DFT results

The Sc_{Hf} defect in Ba2HfTe4 [P2_1/m] (1 out of 4) was studied in r2SCAN+rVV10 (remark: doubtful), where its energy of substitution equals -0.15 eV. Ta2Mo3(0001) [R-3m] (4.6 Å thin film) was studied in r2SCAN+SOC, where its density of electronic states g(E) within roughly 0.2 eV on either side of the Fermi level equals 1.112 states/eV per atom. Within GAM, VHf2NbC4(010) [C2/m] (6.3 Å thin film) (remark: doubtful: it includes the strain energy of another functional's geometry) is found to have an E_surf of 2.85 J/m². Within LDA+SOC, Fe2MnSnN [P4/mmm] (remark: doubtful) is found to have a density of electronic states g(E) within roughly 0.4 eV on either side of the Fermi level of 1.274 states/eV per atom. Within r²SCAN, SrZnCl4(001) [I4_1/a] (14.3 Å thin film) is found to have an E_surf of 0.25 J/m². Pb4S2SeTe [C2/m] was studied in r²SCAN, where its minimum interatomic distance equals 3.002 Å. Within r2SCAN+SOC, Sn substituting for Si in B20 NiSi [P213] (1 in 16) is found to have an energy of substitution of 1.65 eV. Within r²SCAN, the Vac_{Sc}^0 defect (site 2 of 3) in Sc4InBiO [P2_1/m] (supercell size: 28 atoms) is found to have a density of electronic states g(E) within roughly 0.4 eV on either side of the Fermi level of 0.708 states/eV per atom. Within PBEsol, CuMnNiGeO6 [R3] (remark: not the ground state; doubtful) is found to have a formation energy of -1.26 eV/atom. Pb substituting for Tl in KTlI2 [R-3m] (1 in 7) was studied in rVV10 (remark: doubtful: it includes the strain energy of another functional's geometry), where its energy of substitution equals 1.67 eV. The (311) surface of L12 TaIr3 [Pm-3m] (7.0 Å film) was studied in PBEsol, where its workfunction equals 4.79 eV. The Tl_{In} defect (next to 8 In, 2 La and 2 Y) in LaYIn6 [P4/mmm] (1 out of 24) was studied in LDA (remark: doubtful: it includes the strain energy of another functional's geometry), where its energy of substitution equals 0.20 eV. Within WC, the Nb_{Ge} defect in A15 Mo3Ge (25% Nb substitution) is found to have a density of electronic states g(E) within roughly 0.4 eV on either side of the Fermi level of 0.586 states/eV per atom. Within HSE06, the Ir_{Ta} defect (site 2 of 2) in SrTa4O11 [P6_322] (1 out of 8) (remark: doubtful) is found to have a calculated width of the largest electronic gap close to EF of 2.233 eV. Within HSE06, Ba2SrAg(010) [Pnma] (11.1 Å thin film) is found to have a workfunction of 2.32 eV. The Vac_{Pt}^0 defect in CrPt2 [Fmmm] (supercell size: 36 atoms) was studied in r²SCAN, where its mean outward relaxation of the nearest neighbours around the defect equals -0.033 Å and its maximum host-atom displacement equals 0.052 Å. The (100) surface of Pt2GeSn [Pmmn] (7.9 Å film) was studied in PBEsol, where its calculated bandgap equals 0.00 eV. Within HSE06, a neutral Hg vacancy (next to 4 Se) in Cd2Hg2SSe3 [Pm] (32-atom cell, from the pure elements) (remark: doubtful: it includes the strain energy of another functional's geometry) is found to have a defect formation enthalpy ΔHf of 3.25 eV. Within LDA, the I_{Se} defect (3-fold site) in As2SSe2 [C2/m] (1 out of 12) (remark: doubtful) is found to have a total magnetization of the cell of 0.000 μ_B and a largest local spin magnetic moment μ_spin of 0.000 μ_B. Ti3VCo4(110) [P4/mmm] (6.2 Å thin film) was studied in PBEsol, where its E_surf equals 2.10 J/m². Within r2SCAN+D3(BJ)+SOC, the He_{i}^0 defect in LaRu2In2B [P4/mmm] (vs. pure elements, 24 atoms/cell) (remark: doubtful: it includes the strain energy of another functional's geometry) is found to have a defect formation enthalpy ΔHf of 1.81 eV. YZnAsO(11-20) [R-3m] (3.9 Å thin film) was studied in HISS, where its calculated Eg (direct) equals 2.658 eV. Experimentally, bulk YZnAsO (P4/nmm) has a band gap of 1.9 eV (optical). Within PBEsol, the Li_{Ni} defect (site 3 of 3) in Fe4Pt2Pd5Ni5 [Cm] (20% Li substitution) is found to have a lattice parameter a of 10.50 Å, a length of lattice vector b of 7.441 Å, a unit cell dimension c of 5.248 Å, a mean dopant-site bond length (CN = 12) of 2.608 Å and a ΔV_atom/V_atom of 0.624 %. Within PBEsol, the Se_{O} defect (next to 4 Sr) in Sr2Ru2O7 [I4_1/amd] (1 out of 28) (remark: doubtful) is found to have an energy of substitution of 3.89 eV.